DFT results

Task: estimate the r2SCAN+rVV10 result for the (610) facet of P₂S₃ (#62).
Answer: ionization potential 5.49 eV

Task: estimate the r2SCAN result for terbium iron germanide (TbFeGe) (#129).
Answer: bulk modulus 95 GPa

Q: What does r2SCAN give for Mg₅In₂ intermetallic (#72)?
A: The ratio of the second-greatest to the greatest of the three principal plasma energies is 0.92, the share of sunlight that a flat surface absorbs is 25 %, the transmittance of daylight through a film 10 nm thick is 12 %, the plasmonic quality −ε1/ε2 at 633 nm is 0.93, the reflectance at 633 nm is 79 % and the contrast of the reflectance between polarisations at 633 nm is 1 points.

Task: estimate the r2SCAN result for rhodium tin arsenide (Rh₂SnAs) (#14).
Answer: root-mean-square Fermi velocity 3.88 10⁵ m/s, plasma frequency along a 2.63 eV, plasma frequency along b 1.51 eV and plasma frequency along c 1.48 eV

Q: What does HSE06 give for Na₂Sb₄O₁₁ (#167)?
A: The static permittivity is 14.1.

Task: estimate the Meep, on r2SCAN result for sodium mercury fluoride (Na₃HgF₆) (#146).
Answer: wire-grid extinction ratio at 248 nm 0.3 dB and wire-grid transmittance at 248 nm 93 %

Task: estimate the r2SCAN result for the (110) facet of ordered Mg₀.₇₅Zn₀.₂₅O (#221).
Answer: surface energy 1.61 J/m²

Q: What does r2SCAN give for La₄Mg₃Rh₂ intermetallic (#10)?
A: The phonon-limited resistivity at 300 K along the best direction in r2SCAN, with any correction for spin-orbit coupling is 61.83 μΩ cm.

Q: What does PBE0 give for strontium hafnium oxide (Sr₂HfO₄) (#138)?
A: The electronic permittivity is 3.57, the lowest optical vibration at Γ is 35 cm⁻¹ and the highest vibration at Γ, with the longitudinal shift is 820 cm⁻¹.

Q: What does r2SCAN+rVV10 give for the (10-10) surface of BaBPO5 (P3221)?
A: The ionization potential is 6.73 eV.

Q: What does r2SCAN give for barium magnesium fluoride (BaMg₂F₆) (#123)?
A: The density is 3.84 g/cm³, the energy above competing phases is 44 meV/atom and the cohesive energy is 5.11 eV/atom.

Task: estimate the HSE06, on the structure from r2SCAN+U result for Rb2V3O8 (P4bm).
Answer: electronic permittivity 3.10

Q: What does r2SCAN give for the (311) facet of MgNi₄Pt intermetallic (#216)?
A: The surface energy is 1.80 J/m².

Task: estimate the r2SCAN result for the (116) facet of D023 Pd₃Mn.
Answer: work function 4.65 eV

Q: What does r2SCAN give for TmMn₂ intermetallic (#194) (remark: 4f moments left out)?
A: The largest atomic moment is 3.81 μB, the magnetisation is 0.00 T, the size of the spin polarisation at Fermi level is 0.00 % and the lead of parallel spins over the best other order is -273 meV per magnetic atom.
In experiments on TmMn2 (P63/mmc), the saturation moment per atom is 1.81 μB (hexagonal Laves C14, extrapolated value, magnetization).

Task: estimate the HSE06, of the electrons alone, at long wavelengths result for sodium titanium oxide (Na₄TiO₄) (#2).
Answer: birefringence 0.022 and refractive index 1.605

Q: What does a model fitted to full electron-phonon transport (PBEsol, on bands fitted to HSE06's) give for barium tin oxide (BaSn₃O₄) (#190)?
A: The best power factor with electrons, as a mean over directions, by a model fitted to full matrix elements is 2.6 μW/(cm K²).

Q: What does r2SCAN give for the (100) facet of zirconium germanide (Zr₃Ge₂) (#127)?
A: The surface energy is 1.92 J/m².

Task: estimate the r2SCAN result for the (001) facet of AlSrGeF (#129).
Answer: surface energy 0.95 J/m²

Task: estimate the the bands' velocities (r2SCAN, with PBEsol's spin-orbit correction) result for zirconium tantalum carbide (ZrTa₃C₄) (#65) (spin-orbit: if heavy).
Answer: plasma energy in r2SCAN 6.53 eV

Q: What does Boltzmann equation in r2SCAN, with Fe's mass set to 27 give for FeLaO₃ perovskite (#62) (temperature: 300, grain: 20, mass of: Fe, mass: 27.0)?
A: The mean width of the phonons, as a share of their frequency, at 300 K by the Boltzmann equation in r2SCAN, with one element's mass changed is 3.34 %, the share of the lattice thermal conductivity that is tunnelling between modes at 300 K by the Boltzmann equation in r2SCAN, with one element's mass changed is 15.79 %, the share of the heat-carrying phonons' scattering that is by four-phonon collisions at 300 K by the Boltzmann equation in r2SCAN, with one element's mass changed is 7.0 % and the free path beyond which half of the heat is carried at 300 K by the Boltzmann equation in r2SCAN, with one element's mass changed is 38.4 nm.

Task: estimate the r2SCAN result for neodymium cobalt sulfide (Nd₂CoS) (#63) (remark: 4f moments left out).
Answer: net moment 0.00 μB per atom

Task: estimate the Boltzmann equation in the hybrid HSE06 result for Ca5Al2Sb6 (Pbam).
Answer: share of the lattice thermal conductivity that is tunnelling between modes at 300 K by the Boltzmann equation in HSE06 10.84 %, ratio of the best direction's lattice thermal conductivity to the worst's at 300 K by the Boltzmann equation in HSE06 2.28, lattice thermal conductivity in HSE06 at 300 K in the worst direction 1.06 W/(m K), mean width of the phonons, as a share of their frequency, at 300 K by the Boltzmann equation in HSE06 2.01 % and mean lattice thermal conductivity at 300 K by the Boltzmann equation in HSE06 1.55 W/(m K)
In experiments on Ca5Al2Sb6 (Pbam), the thermal conductivity is 1.5 W/(m K) (polycrystal, 305 K, less the electrons' part).

Task: estimate the r2SCAN result for barium molybdenum oxide (Ba₄Mo₃O₁₀) (#139).
Answer: net moment 0.00 μB per atom

Q: What does HSE06 give for strontium manganese bismuth fluoride (SrMnBiF) (#129)?
A: The birefringence at 193 nm on HSE06's bands is 0.082 and the refractive index at 193 nm on HSE06's bands is 1.28.

Q: What does Meep, on r2SCAN give for BaMg₂Cu intermetallic (#63)?
A: The contrast of the mask's dense lines is 95.9 % and the mask's difference in best focus between two pitches is 20.3 nm.

Task: estimate the r2SCAN+rVV10 result for the (021) facet of sodium barium oxide (NaBa₂O) (#67).
Answer: work function 2.46 eV

Task: estimate the r2SCAN+U result for barium manganese titanium oxide (Ba₂MnTiO₅) (#46).
Answer: calculated least direct gap 2.07 eV

Q: What does r2SCAN give for magnesium manganese telluride (MgMnTe₂) (#115) (window: 50 140)?
A: The strongest infrared line between 50 and 140 cm⁻¹ is 54 cm⁻¹, the strength of the strongest infrared line between 50 and 140 cm⁻¹ is 0 km/mol per formula unit, the strength per volume of all the infrared lines between 50 and 140 cm⁻¹ is 0.00 km/mol per Å³, the share of the strongest infrared line between 50 and 140 cm⁻¹ in the strength of all is 0.00 % and the highest vibration at Γ, without the longitudinal shift is 262 cm⁻¹.

Q: What does r2SCAN+rVV10 give for MnAu8 (I4/mmm)?
A: The volume is 17.0 Å³ per atom.

Q: What does r2SCAN give for the (111) facet of YPb₂SbO₆ (#15)?
A: The surface energy is 0.80 J/m².

Task: estimate the r2SCAN result for the (112̄0) facet of 4H-ZnS.
Answer: surface energy 0.52 J/m²